Computed values

AuAgS [P2_1/m] by HSE06+D3 => atomic volume 22.6 Å³ per atom
Ni7W [P-6m2] by LDA => atomic volume 10.6 Å³ per atom
Al7P4Sb3 [R3] by PBEsol => atomic volume 23.8 Å³ per atom
CuPdAsSeS [Cmc2_1] by BEEF-vdW => atomic volume 19.7 Å³ per atom
Mo2ReSSe5 [Cm] by rev-vdW-DF2 => atomic volume 19.8 Å³ per atom
carbon disulphide (CS2) [Pnma], at 0.5 GPa by r²SCAN+D3(BJ)-ATM => atomic volume 24.6 Å³ per atom
CH4Sb2Te [P2_12_12], at 0.5 GPa by LDA => atomic volume 20.9 Å³ per atom
Sn2Ge3Si3 [Amm2] by PBEsol => atomic volume 24.4 Å³ per atom
SiN2O7 [P6_3/m] by PBEsol => atomic volume 9.7 Å³ per atom
C54 titanium digermanide [Fddd], -0.5% biaxial strain in the (010) plane by rVV10+SOC => atomic volume 16.4 Å³ per atom; vs experimental value: unstrained TiGe2 (Fddd): volume = 15.97 Å³/atom (diffraction)
Ag5PO4Te [P4/nmm] by HSEsol+SOC => atomic volume 16.0 Å³ per atom
PbPd8Mg6As [P2/m] by PET-OMAD-S (machine-learned potential) => atomic volume 16.0 Å³ per atom